Simulation summary

DFT-r2SCAN gives BaCaRh4In2 (space group P2/m) a lattice constant a of 5.950 Å, a lattice parameter b of 4.617 Å, a c of 7.455 Å, a mass per unit volume of 6.958 g cm⁻³, a mean NN distance of 2.720 Å and a conventional unit cell angle β of 107.4 degrees.

DFT-r2SCAN gives LuHfNO2 (space group Imma) (at 2.5 GPa) a lattice constant a of 5.576 Å, a lattice parameter b of 8.110 Å, a c of 5.533 Å, a mass per unit volume of 10.61 g cm⁻³, a mean NN distance of 2.105 Å and an average distance from the Lu site to its 5 nearest neighbors of 2.303 Å.

DFT-r2SCAN gives LiScPdGe (space group P$\bar{4}$3m, #215) a lattice constant a of 6.393 Å, a mass per unit volume of 5.870 g cm⁻³, a mean NN distance of 2.649 Å, a shortest Ge–X distance (X in the first shell) of 2.478 Å and a distance from germanium to the furthest atom in its first coordination sphere of 2.804 Å.

DFT-r2SCAN predicts that MoCoNi2Si5 (space group Imm2) (-2% biaxial strain in the (100) plane) has a lattice constant a of 3.850 Å, a lattice parameter b of 3.713 Å, a c of 16.34 Å, a mass per unit volume of 5.866 g cm⁻³, a mean NN distance of 2.295 Å and a shortest Co–X distance (X in the first shell) of 2.294 Å.

DFT-r2SCAN gives CsCl-type TiAu (at 5 GPa) a lattice constant a of 3.225 Å, a mass per unit volume of 12.12 g cm⁻³, a mean NN distance of 2.793 Å, a shortest Ti–X distance (X in the first shell) of 2.793 Å, a distance from titanium to the furthest atom in its first coordination sphere of 2.793 Å and a volume change of -3.106 %. Measurements on TiAu (Pm-3m) at ambient pressure find a = 3.254 Å (diffraction).

DFT-HSE06 gives In2S3 (space group R-3c) (-0.5% uniaxial strain along [11-20]) a lattice constant a of 6.590 Å, a c of 17.68 Å, a mass per unit volume of 4.899 g cm⁻³, a mean NN distance of 2.555 Å, a shortest In–X distance (X in the first shell) of 2.553 Å and a distance from indium to the furthest atom in its first coordination sphere of 2.712 Å. In the lab, unstrained In2S3 (I41/amd) shows a density of 4.63 g/cm³. In the lab, unstrained In2S3 (R-3c) shows a = 6.561, c = 17.57 Å (diffraction).

r2SCAN+D3(BJ) predicts that C7H5F2NO (space group P21) (at 2 GPa) has a lattice constant a of 4.329 Å, a lattice parameter b of 8.312 Å, a c of 7.859 Å, a mass per unit volume of 1.859 g cm⁻³, a mean NN distance of 1.169 Å and a shortest F–X distance (X in the first shell) of 1.344 Å. In experiments on C7H5F2NO (P21), a = 4.468, b = 8.486, c = 8.881 Å (single crystal, 123 K, single-crystal X-ray diffraction, on the paper's own axes).

DFT-r2SCAN predicts that Sr$_{4}$AgCu$_{3}$ (space group Pmm2, #25) (-1% uniaxial strain along [100]) has a lattice constant a of 4.410 Å, a lattice parameter b of 4.514 Å, a c of 11.69 Å, a mass per unit volume of 4.632 g cm⁻³, a mean NN distance of 2.896 Å and a shortest Cu–X distance (X in the first shell) of 2.540 Å.

DFT-r2SCAN predicts that α-PbO2-type titania has a lattice constant a of 4.549 Å, a lattice parameter b of 5.515 Å, a c of 4.909 Å, a mass per unit volume of 4.307 g cm⁻³ and a mean NN distance of 1.881 Å. In experiments on it, a = 4.531, b = 5.501, c = 4.906 Å (powder, on the paper's own axes) and the density is 4350 kg/m³, or 4.35 g/cm³ (α-PbO2 type, theoretical density from unit cell).

DFT-r2SCAN predicts that Zr$_{2}$CoSi$_{2}$ (space group C2/m, #12) (-1.5% uniaxial strain along [001]) has a lattice constant a of 9.894 Å, a lattice parameter b of 3.889 Å, a c of 9.298 Å, a mass per unit volume of 6.266 g cm⁻³, a mean NN distance of 2.458 Å and a shortest Co–X distance (X in the first shell) of 2.262 Å.

DFT-r2SCAN gives Ba$_{3}$Sr$_{3}$Pb$_{2}$SbGe$_{3}$ (space group C2, #5) (-2% biaxial strain in the (010) plane) a lattice constant a of 10.10 Å, a lattice parameter b of 12.43 Å, a c of 6.636 Å, a mass per unit volume of 5.827 g cm⁻³, a mean NN distance of 3.128 Å and a shortest Ge–X distance (X in the first shell) of 2.857 Å.

DFT-r2SCAN gives Hf5AgIn4 (space group P4/mmm) a lattice constant a of 3.089 Å, a c of 21.84 Å, a mass per unit volume of 11.63 g cm⁻³ and a mean NN distance of 3.054 Å.

r2SCAN+D3(BJ) predicts that C6HBr2N3O6 (space group C2) (at 4.5 GPa) has a lattice constant a of 9.757 Å, a lattice parameter b of 7.685 Å, a c of 5.797 Å, a mass per unit volume of 2.930 g cm⁻³, a mean NN distance of 1.319 Å and a shortest C–X distance (X in the first shell) of 1.075 Å. In the lab, C6HBr2N3O6 (C2) shows a = 10.404, b = 8.095, c = 6.319 Å (296.2 K, X-ray diffraction, on the paper's own axes).

DFT-r2SCAN predicts that Sc2ZrIn (space group P4/mmm) has a lattice constant a of 3.343 Å, a c of 8.284 Å, a mass per unit volume of 5.308 g cm⁻³ and a mean NN distance of 3.121 Å.

HSE06+D3 gives Hf$_{3}$ZrS$_{8}$ (space group R$\bar{3}$m, #166) (+3.6% uniaxial strain along [1-100]) a lattice constant a of 7.446 Å, a c of 18.27 Å, a mass per unit volume of 5.124 g cm⁻³, a mean NN distance of 2.536 Å, a shortest S–X distance (X in the first shell) of 2.533 Å and a distance from sulfur to the furthest atom in its first coordination sphere of 2.590 Å.

DFT-r2SCAN gives HfCoNiSi3 (space group R3m) (+1.5% biaxial strain in the (0001) plane) a lattice constant a of 3.920 Å, a c of 19.78 Å, a mass per unit volume of 7.202 g cm⁻³, a mean NN distance of 2.354 Å, a shortest Co–X distance (X in the first shell) of 2.331 Å and a distance from cobalt to the furthest atom in its first coordination sphere of 2.522 Å.

DFT-r2SCAN gives Ti$_{2}$NbMo$_{5}$ (space group I4/mmm, #139) a lattice constant a of 6.342 Å, a c of 6.323 Å, a mass per unit volume of 8.730 g cm⁻³ and a mean NN distance of 2.743 Å.

DFT-r2SCAN gives Cd$_{3}$HgTe$_{4}$ (space group Pm$\bar{3}$m, #221) a lattice constant a of 6.086 Å, a mass per unit volume of 7.721 g cm⁻³ and a mean NN distance of 3.043 Å.

r2SCAN+D3(BJ) predicts that C$_{13}$H$_{9}$NSe (space group P2$_{1}$2$_{1}$2$_{1}$, #19) (at 1 GPa) has a lattice constant a of 5.654 Å, a lattice parameter b of 8.553 Å, a c of 19.39 Å, a mass per unit volume of 1.829 g cm⁻³, a mean NN distance of 1.174 Å and a shortest C–X distance (X in the first shell) of 1.079 Å. In experiments on C13H9NSe (P212121), a = 5.888, b = 8.761, c = 20.308 Å (163 K, diffraction, on the paper's own axes).

DFT-PBEsol predicts that D019 Fe3Ge (space group P63/mmc) has a lattice constant a of 5.058 Å, a c of 4.145 Å, a mass per unit volume of 8.685 g cm⁻³, a mean NN distance of 2.480 Å, a shortest Ge–X distance (X in the first shell) of 2.529 Å and a distance from germanium to the furthest atom in its first coordination sphere of 2.557 Å. In experiments on Fe3Ge (P63/mmc), a = 5.169, c = 4.222 Å (diffraction).

DFT-r2SCAN predicts that ZrCuAl (space group Imma, #74) (+1.5% uniaxial strain along [010]) has a lattice constant a of 5.098 Å, a lattice parameter b of 5.323 Å, a c of 7.218 Å, a mass per unit volume of 6.165 g cm⁻³, a mean NN distance of 2.707 Å and a shortest Cu–X distance (X in the first shell) of 2.549 Å.

r2SCAN+D3(BJ) gives C2H4N2S2 (space group P21/c) (at 3 GPa) a lattice constant a of 3.650 Å, a lattice parameter b of 7.407 Å, a c of 7.959 Å, a mass per unit volume of 1.903 g cm⁻³, a mean NN distance of 1.179 Å and a shortest N–X distance (X in the first shell) of 1.033 Å.

HSE06+D3 gives In4Ga2Se5S (space group P3m1) (+2.4% uniaxial strain along [1-100]) a lattice constant a of 3.967 Å, a c of 25.11 Å, a mass per unit volume of 5.046 g cm⁻³, a mean NN distance of 2.565 Å, a shortest S–X distance (X in the first shell) of 2.526 Å and a distance from sulfur to the furthest atom in its first coordination sphere of 2.539 Å.

DFT-r2SCAN predicts that Ni7GaAs2 (space group I4/mmm) (-1% biaxial strain in the (001) plane) has a lattice constant a of 3.597 Å, a c of 18.92 Å, a mass per unit volume of 8.552 g cm⁻³, a mean NN distance of 2.366 Å, a shortest Ga–X distance (X in the first shell) of 2.500 Å and a distance from gallium to the furthest atom in its first coordination sphere of 2.543 Å.

DFT-r2SCAN gives W2Mo2CrN5 (space group P3m1) a lattice constant a of 2.842 Å, a c of 14.03 Å, a mass per unit volume of 11.54 g cm⁻³, a mean NN distance of 2.138 Å, a shortest N–X distance (X in the first shell) of 2.065 Å and a distance from nitrogen to the furthest atom in its first coordination sphere of 2.228 Å.

DFT-r2SCAN gives Y$_{6}$As$_{5}$S (space group C2/m, #12) (+2% biaxial strain in the (001) plane) a lattice constant a of 7.218 Å, a lattice parameter b of 12.50 Å, a c of 7.001 Å, a mass per unit volume of 5.262 g cm⁻³, a mean NN distance of 2.908 Å and a shortest Y–X distance (X in the first shell) of 2.901 Å.

DFT-r2SCAN gives α-molybdenum diboride (-3% biaxial strain in the (11-20) plane) a lattice constant a of 2.965 Å, a c of 3.225 Å, a mass per unit volume of 7.763 g cm⁻³, a mean NN distance of 1.911 Å, a shortest Mo–X distance (X in the first shell) of 2.332 Å and a distance from molybdenum to the furthest atom in its first coordination sphere of 2.385 Å. In experiments on unstrained MoB2 (hexagonal, P6/mmm), a = 3, c = 3.1 Å and the density is 7.8 g/cm³.

DFT-PBEsol predicts that Ni$_{3}$Fe (space group P6$_{3}$/mmc, #194) has a lattice constant a of 4.936 Å, a c of 4.011 Å, a mass per unit volume of 9.101 g cm⁻³ and a mean NN distance of 2.457 Å.

DFT-r2SCAN gives Mn$_{2}$IrCo$_{2}$PdGa$_{2}$ (space group P$\bar{4}$m2, #115) (+2.4% biaxial strain in the (001) plane) a lattice constant a of 4.311 Å, a c of 5.753 Å, a mass per unit volume of 10.34 g cm⁻³, a mean NN distance of 2.587 Å, a shortest Pd–X distance (X in the first shell) of 2.597 Å and a distance from palladium to the furthest atom in its first coordination sphere of 2.601 Å.

DFT-r2SCAN gives Sr$_{2}$WTiO$_{6}$ (space group C2/m, #12) a lattice constant a of 9.667 Å, a lattice parameter b of 5.581 Å, a c of 5.581 Å, a mass per unit volume of 6.793 g cm⁻³, a mean NN distance of 2.128 Å and a conventional unit cell angle β of 125.3 degrees.

HSE06+D3 gives carbon monoxide (space group Pnma, #62) a lattice constant a of 7.525 Å, a lattice parameter b of 5.853 Å, a c of 3.989 Å, a mass per unit volume of 1.059 g cm⁻³ and a mean NN distance of 1.131 Å. Experiment gives CO (solid) a density of 929 kg/m³ (65 K).

DFT-r2SCAN gives Mn$_{6}$BGe$_{2}$ (space group P$\bar{6}$2m, #189) (+1.5% uniaxial strain along [11-20]) a lattice constant a of 6.492 Å, a c of 3.154 Å, a mass per unit volume of 6.951 g cm⁻³, a mean NN distance of 2.386 Å, a shortest B–X distance (X in the first shell) of 2.196 Å and a distance from boron to the furthest atom in its first coordination sphere of 2.197 Å.